Simulation summary

r²SCAN gives ordered In0.25Ga0.75P0.5Sb0.5 (P-4m2, #115) a density of 5.095 g/cm³, a mean distance to the nearest neighbour of 2.520 Å, a lattice constant a of 4.157 Å, a lattice constant c of 11.87 Å and a mean distance from the Sb site to its 4 nearest neighbours of 2.683 Å. r²SCAN gives K2TaNbO6 (Imm2) (remark: doubtful: the cell and its end members may not have kept one structure) an energy of mixing from KNbO3 and KTaO3 in the Amm2 structure of 2.833 meV/atom. AM05 gives SrAg2GaSi (I4mm, #107) a volume of 20 Å³ per atom. HSE06 predicts that ZnCrF6 (R-3, #148) (-1.2% axial strain in the [0001] direction) has a lowest optical phonon at the zone centre (negative if imaginary) of 88.86 cm⁻¹. HSE06 predicts that Zn3S2Te (I-4m2, #119) ((001) plane strained biaxially by +3.6%, remaining dimensions unchanged) has a calculated smallest direct gap of 1.974 eV, an energy relative to the unstrained cell of 22.92 meV/atom and a mean in-plane stress, positive in tension of 4.368 GPa. HSE06 predicts that CdSnO3 (R3c) has a calculated band gap of 2.5 eV. In the lab, CdSnO3 (Pnma) shows a band gap of 3.0 eV (powder). r²SCAN predicts that TaRuIrAl (Pmmm, #47) has a lowest optical phonon at the zone centre (negative if imaginary) of 87.35 cm⁻¹. GAM gives Co8RhPt (P4/m, #83) a density of states within about 0.4 eV of the Fermi level of 1.164 states/eV per atom, a spin polarisation near the Fermi level of -74.96 %, a largest spin moment on one atom of 1.928 μB and an energy of mixing from Co4Pt and Co4Rh in the I4/m structure of 0.987 meV/atom.